DFT results

formula; symmetry; case; experiment; functional; remark; result
monoclinic InSSe; P21/c; -; -; PBEsol; -; "direction-averaged hole mass m_h (harmonic mean) 0.759 m_0; G_VRH 15.07 GPa; E_VRH 38.73 GPa; polycrystalline Poisson's ratio ν (Hill average) 0.285; polycrystalline longitudinal sound velocity 3.204 km s⁻¹"
trigonal HfTe6Ti2; P-31m; -1% biaxial strain in the (0001) plane; -; r2SCAN+rVV10; -; "electronic density of states near the Fermi level (within about 0.2 eV) 0.397 states/eV per atom; elastic strain energy 1.724 meV/atom; mean in-plane normal stress in the tension-positive convention -0.932 GPa"
monoclinic Ca2O3Zn; Cc; -; -; r2SCAN; -; computed VBM–CBM gap 3.01 eV
trigonal CGaNW; P3m1; -; -; r2SCAN; -; "calculated density 9.503 g/cm^3; mean distance to the closest neighbouring atom 1.993 Å; a 3.143 Å; c 5.710 Å; average Ga-site bond length (4 nearest neighbors) 1.974 Å"
rhombohedral Pb2S3SeSn2; R-3m; -; -; r2SCAN; without LO-TO splitting; maximum zone-center phonon frequency (no LO-TO splitting) 232 cm-1
tetragonal Ag2Pd2Zn; I4/mmm; -; -; LDA; -; ΔE_f -0.30 eV/atom
tetragonal In2Ni3PdZr2; P-4m2; -; -; r2SCAN; -; "phonon-induced electrical resistivity parallel to the basal plane at 300 K 67.28 μΩ-cm; 300 K lattice-scattering resistivity along c 70.46 μΩ-cm; electron-phonon mass enhancement parameter λ 0.928; electronic mean free path ℓ at 300 K 1.917 nm"
WPt4; I4/m; -; -; optB86b-vdW; -; mean atomic volume 15.3 Å³/atom
cubic Ca6O8Ti; Fm-3m; -; -; r2SCAN; -; direction-averaged hole mass m_h (harmonic mean) 1.283 m_0
orthorhombic AlIn3Sb4; Pmm2; -; -; PBEsol; -; ΔE_f -0.08 eV/atom
cubic K3SbTe4; I-43m; -; -; SCAN+rVV10; -; direction-averaged hole mass m_h (harmonic mean) 0.848 m_0
monoclinic Ni4S3Te; Pm; +1.5% uniaxial strain along [100]; -; HSE06; -; electronic density of states near the Fermi level (within about 0.2 eV) 0.496 states/eV per atom
cubic In5MgO8; F-43m; -; -; r2SCAN; -; ΔE_f -1.89 eV/atom
Pb3Ta2O8; R-3m; -; -; r2SCAN+rVV10; -; computed minimum direct band gap 3.627 eV
ZrTe2; R-3m; -; -; HSE06+D3(BJ); -; electronic density of states near the Fermi level (within about 0.2 eV) 0.206 states/eV per atom
cubic AuHfMgZn; F-43m; -; -; LDA; -; mean atomic volume 16.7 Å³/atom
orthorhombic Ba3O7Sr4; Immm; -3.6% uniaxial strain along [001], other dimensions held; -; SevenNet-0 (machine-learned potential); -; "elastic strain energy 10.06 meV/atom; uniaxial tensile stress (negative in compression) -4.717 GPa"
greenockite (CdS); -; -1% uniaxial strain along [11-20]; unstrained CdS (P63mc): volume = 25.12 Å³/atom (diffraction); r2SCAN; -; mean atomic volume 25.4 Å³/atom
orthorhombic Al2GaN3; Imm2; -2% biaxial strain in the (001) plane; Al2GaN3 (alloy, P63mc): band gap = 4.87 eV (film, optical transmittance and reflectance); HSE06; -; computed minimum direct band gap 4.670 eV
tetragonal Hg5SSe4; I4/mmm; -; -; PBEsol; -; incompressibility 73 GPa
rhombohedral BiF6K2Rb; R3; -; -; vdW-DF-cx; -; "single-crystal elastic constant C44 10.29 GPa; highest Γ-point phonon frequency of the simulation cell 426.1 cm-1; mixing enthalpy with respect to R3 Rb3BiF6 and R3 K3BiF6 3.314 meV/atom; polycrystalline Poisson's ratio ν (Hill average) 0.358; polycrystalline longitudinal sound velocity 3.406 km s⁻¹; speed of sound (shear waves, polycrystal) 1.600 km s⁻¹"
monoclinic As3Ba; C2/m; +1.6% biaxial strain in the (001) plane, other dimensions held; -; PET-OMAD-S (machine-learned potential); without LO-TO splitting; maximum zone-center phonon frequency (no LO-TO splitting) 235 cm-1
BaAu3Si; R3m; -; -; PBEsol; -; electronic density of states near the Fermi level (within about 0.2 eV) 0.308 states/eV per atom
tetragonal AlCl5Cs2; I4mm; -; -; AM05; -; computed minimum direct band gap 4.476 eV